Computed values

With DFT-r2SCAN, we obtain for La3As2P in P-3m1 a cell volume per atom of 29.2 Å³ per atom.

Calculations on V2Mn in I4/mmm (-1.5% (110) biaxial strain) with MS-B86bl yield a cell volume per atom of 12.0 Å³ per atom.

With optB86b-vdW, we obtain for Ti2TaSn in P4/mmm a cell volume per atom of 17.9 Å³ per atom.

With DFT (LDA), we obtain for CsNa2RhCl6 in R-3 (under an applied pressure of 4 GPa) a cell volume per atom of 23.0 Å³ per atom.

Calculations on ZrTa3Si4Te4 in I4mm with r2SCAN+rVV10 yield a cell volume per atom of 21.4 Å³ per atom.

Calculations on Sc2SSe2 in Immm (-1.5% biaxial strain in the (001) plane) with PET-OMat-S+D3(BJ) (machine-learned potential) yield a cell volume per atom of 21.8 Å³ per atom.

Calculations on ScNbIn in I4mm with DFT-HSE06 yield a cell volume per atom of 20.8 Å³ per atom.

Calculations on GaAl3N3P in Amm2 with DFT-HSE06 yield a cell volume per atom of 12.7 Å³ per atom.

With SOGGA, we obtain for Ti3Ta2NbMn3Ru3 in Cmm2 a cell volume per atom of 14.0 Å³ per atom.

Calculations on Ca3Al2As4 in C2/c with DFT-r2SCAN yield a cell volume per atom of 24.2 Å³ per atom.

Calculations on Y2Zn4AlGa3 in C222 with r2SCAN+SOC yield a cell volume per atom of 17.9 Å³ per atom.

With DFT (LDA), we obtain for Ba2AuBi in Fm-3m a cell volume per atom of 33.4 Å³ per atom.

Calculations on Sc2CSe in P63/mmc with PET-OMAD-S (machine-learned potential) yield a cell volume per atom of 15.9 Å³ per atom.

With HISS+SOC, we obtain for CdYAsSe in R3m a cell volume per atom of 31.4 Å³ per atom.

Calculations on Cu2In in C2/c with WC yield a cell volume per atom of 14.7 Å³ per atom.

With DFT-r2SCAN, we obtain for HfRh6Ga in P4/mmm a cell volume per atom of 14.4 Å³ per atom.

Calculations on chalcopyrite MgGeAs2 with PET-OMat-S+D3(BJ) (machine-learned potential) yield a cell volume per atom of 24.6 Å³ per atom.

With DFT-PBEsol, we obtain for LiBa2O6I in Fm-3m a cell volume per atom of 13.5 Å³ per atom.

Calculations on V2MoTe6 in C2/m with rVV10 yield a cell volume per atom of 26.2 Å³ per atom.

With TM, we obtain for RbKScF5 in Pmmm a cell volume per atom of 18.9 Å³ per atom.

With DFT-HSE06, we obtain for Ag3Al5 in Amm2 a cell volume per atom of 16.7 Å³ per atom.

With r2SCAN+rVV10, we obtain for PtCoSi in P4/nmm a cell volume per atom of 12.5 Å³ per atom.

Measurements on V3Ge (Pm-3n) find a volume of 13.69 Å³/atom (diffraction). With AM05, we obtain for V3Ge in P4/mmm a cell volume per atom of 13.0 Å³ per atom.

Experiment gives Pd3Sn (Pm-3m) a volume of 15.61 Å³/atom (diffraction). Calculations on Cu3Au-type Pd3Sn with DFT-r2SCAN yield a cell volume per atom of 16.0 Å³ per atom.